DFT results

| Compound | Symmetry | Case | experiment | Functional | Result |
|---|---|---|---|---|---|
| BaPbTi2O6 | Amm2 | - | - | GGA-PBEsol | cell parameter a 7.850 Å; cell parameter along the b axis 5.635 Å; c-axis lattice parameter 5.692 Å; crystallographic density D_x 7.074 g/cm3; mean NN distance 2.031 Å; shortest Ti nearest-neighbour distance 1.856 Å |
| RuSbAs | Pmn2_1 | (010) plane strained biaxially by -2% | unstrained RuSbAs (loellingite, Pnnm): density 8.45 g/cm³ (298 K) | GGA-PBE | cell parameter a 3.061 Å; cell parameter along the b axis 6.557 Å; c-axis lattice parameter 5.636 Å; crystallographic density D_x 8.742 g/cm3; mean NN distance 2.527 Å; shortest As nearest-neighbour distance 2.465 Å |
| Si3C2Ge | P3m1 | pressure: 2 GPa | - | GGA-PBEsol | cell parameter a 3.166 Å; c-axis lattice parameter 8.752 Å; crystallographic density D_x 3.953 g/cm3; mean NN distance 1.967 Å; shortest Ge nearest-neighbour distance 2.324 Å; longest Ge–X distance (X = first-shell neighbor) 2.399 Å |
| InGaSeS | P3m1 | pressure: 2 GPa | - | PBE+D3(BJ) | cell parameter a 3.760 Å; c-axis lattice parameter 15.65 Å; crystallographic density D_x 5.121 g/cm3; mean NN distance 2.489 Å; shortest In nearest-neighbour distance 2.501 Å; longest In–X distance (X = first-shell neighbor) 2.598 Å |
| HfSiC2 | R3m | pressure: 3 GPa | - | GGA-PBE | cell parameter a 3.296 Å; c-axis lattice parameter 16.75 Å; crystallographic density D_x 7.290 g/cm3; mean NN distance 1.967 Å; shortest Si nearest-neighbour distance 1.887 Å; longest Si–X distance (X = first-shell neighbor) 1.988 Å |
| HfTaN2 | P-6m2 | uniaxial [0001] strain of +1% | - | GGA-PBEsol | cell parameter a 3.010 Å; c-axis lattice parameter 5.563 Å; crystallographic density D_x 14.74 g/cm3; mean NN distance 2.211 Å; shortest N nearest-neighbour distance 2.197 Å; longest N–X distance (X = first-shell neighbor) 2.255 Å |
| H2MnO2 | C2/m | - | H2MnO2 (trigonal, P-3m1): density 3258 kg/m³, or 3.258 g/cm³ (286 K) | rev-vdW-DF2 | cell parameter a 5.721 Å; cell parameter along the b axis 3.317 Å; c-axis lattice parameter 4.625 Å; crystallographic density D_x 3.365 g/cm3; mean NN distance 1.222 Å; angle between the a and c axes of the conventional cell 90.21 ° |
| CoZrP2 | P4/nmm | uniaxial [001] strain of +1% | - | GGA-PBE | cell parameter a 3.587 Å; c-axis lattice parameter 9.002 Å; crystallographic density D_x 6.082 g/cm3; mean NN distance 2.442 Å; shortest P nearest-neighbour distance 2.241 Å; longest P–X distance (X = first-shell neighbor) 2.749 Å |
| LuMnC2 | Pnma | - | - | GGA-PBE | cell parameter a 5.744 Å; cell parameter along the b axis 4.809 Å; c-axis lattice parameter 5.991 Å |
| VNbC2 | P-6m2 | -1% biaxial strain in the (0001) plane | - | GGA-PBEsol | cell parameter a 2.997 Å; c-axis lattice parameter 5.019 Å; crystallographic density D_x 7.139 g/cm3; mean NN distance 2.108 Å; shortest V nearest-neighbour distance 2.076 Å; longest V–X distance (X = first-shell neighbor) 2.076 Å |
| Ca3SnI8 | P3m1 | (0001) plane strained biaxially by +1% | - | rev-vdW-DF2 | cell parameter a 4.514 Å; c-axis lattice parameter 27.71 Å; crystallographic density D_x 4.260 g/cm3; mean NN distance 3.157 Å; shortest I nearest-neighbour distance 3.141 Å; longest I–X distance (X = first-shell neighbor) 3.205 Å |
| HfTi3AlN3 | P-3m1 | +3.6% uniaxial strain along [0001] | - | DFT-LDA | cell parameter a 2.972 Å; c-axis lattice parameter 24.34 Å; crystallographic density D_x 6.974 g/cm3; mean NN distance 2.195 Å; shortest Ti nearest-neighbour distance 2.055 Å; longest Ti–X distance (X = first-shell neighbor) 2.129 Å |
| alpha-cristobalite GeO2 | P41212 | -1% biaxial strain in the (001) plane | unstrained GeO2 (phase not stated): density 4.25 g/cm³; unstrained GeO2 (α-cristobalite type, P41212): a = 4.99, c = 7.06 Å | GGA-PBE | cell parameter a 5.027 Å; c-axis lattice parameter 7.352 Å; crystallographic density D_x 3.740 g/cm3; mean NN distance 1.780 Å; shortest Ge nearest-neighbour distance 1.780 Å; longest Ge–X distance (X = first-shell neighbor) 1.784 Å |
| GeSi5C5Sn | P3m1 | -0.5% biaxial strain in the (0001) plane | - | GGA-PBE | cell parameter a 3.235 Å; c-axis lattice parameter 16.80 Å; crystallographic density D_x 4.273 g/cm3; mean NN distance 1.951 Å; shortest Ge nearest-neighbour distance 2.312 Å; longest Ge–X distance (X = first-shell neighbor) 2.419 Å |
| Ga5P3As2 | R3m | - | - | GGA-PBE | cell parameter a 3.960 Å; c-axis lattice parameter 48.51 Å; crystallographic density D_x 4.471 g/cm3; mean NN distance 2.407 Å; shortest P nearest-neighbour distance 2.383 Å; longest P–X distance (X = first-shell neighbor) 2.412 Å |
| InAlPAs | R3m | (0001) plane strained biaxially by -1% | - | GGA-PBEsol | cell parameter a 4.034 Å; c-axis lattice parameter 20.21 Å; crystallographic density D_x 4.332 g/cm3; mean NN distance 2.462 Å; shortest In nearest-neighbour distance 2.546 Å; longest In–X distance (X = first-shell neighbor) 2.557 Å |
| Ga3Al3N3As2P | P31m | (0001) plane strained biaxially by -1.2% | - | GGA-PBEsol | cell parameter a 6.064 Å; c-axis lattice parameter 5.960 Å; crystallographic density D_x 4.487 g/cm3; mean NN distance 2.044 Å; shortest As nearest-neighbour distance 2.338 Å; longest As–X distance (X = first-shell neighbor) 2.426 Å |
| HZO | Pmmn | - | - | DFT-LDA | cell parameter a 3.545 Å; cell parameter along the b axis 3.545 Å; c-axis lattice parameter 10.19 Å; crystallographic density D_x 8.657 g/cm3; mean NN distance 2.063 Å; shortest Hf nearest-neighbour distance 2.057 Å |
| molybdenum disulfide | - | 2D form | - | r²SCAN | cell parameter a 3.183 Å; mean NN distance 2.406 Å; thickness excluding van der Waals radii 3.105 Å; shortest S nearest-neighbour distance 2.406 Å; longest S–X distance (X = first-shell neighbor) 2.406 Å |
| ellisite (Tl3AsS3) | R3m | - | a = 9.57, c = 6.991 Å (diffraction), density 7.1 g/cm³ (ellisite, synthetic) | r²SCAN | cell parameter a 9.706 Å; c-axis lattice parameter 7.113 Å; crystallographic density D_x 6.733 g/cm3; mean NN distance 2.596 Å |
| boron nitride | Fmm2 | (010) plane strained biaxially by -0.75% | unstrained BN (cubic, F-43m): density 3.5 g/cm³ (approximate) | rev-vdW-DF2 | cell parameter a 2.494 Å; cell parameter along the b axis 6.553 Å; c-axis lattice parameter 4.312 Å; crystallographic density D_x 2.339 g/cm3; mean NN distance 1.438 Å; shortest N nearest-neighbour distance 1.438 Å |
| Ni2InBi | Pmn2_1 | (010) plane strained biaxially by +3% | - | GGA-PBE | cell parameter a 4.200 Å; cell parameter along the b axis 6.277 Å; c-axis lattice parameter 5.516 Å; crystallographic density D_x 10.07 g/cm3; mean NN distance 2.676 Å; shortest In nearest-neighbour distance 2.633 Å |
| NaCrN2 | I-42d | (001) plane strained biaxially by -1.6% | - | GGA-PBE | cell parameter a 5.037 Å; c-axis lattice parameter 8.415 Å; crystallographic density D_x 3.205 g/cm3; mean NN distance 1.948 Å; shortest Cr nearest-neighbour distance 1.775 Å; longest Cr–X distance (X = first-shell neighbor) 1.775 Å |
| LiBiGe2O6 | P4/mmm | pressure: 3 GPa | - | GGA-PBE | cell parameter a 3.752 Å; c-axis lattice parameter 7.633 Å; crystallographic density D_x 7.063 g/cm3; mean NN distance 2.024 Å; shortest Ge nearest-neighbour distance 1.809 Å; longest Ge–X distance (X = first-shell neighbor) 2.007 Å |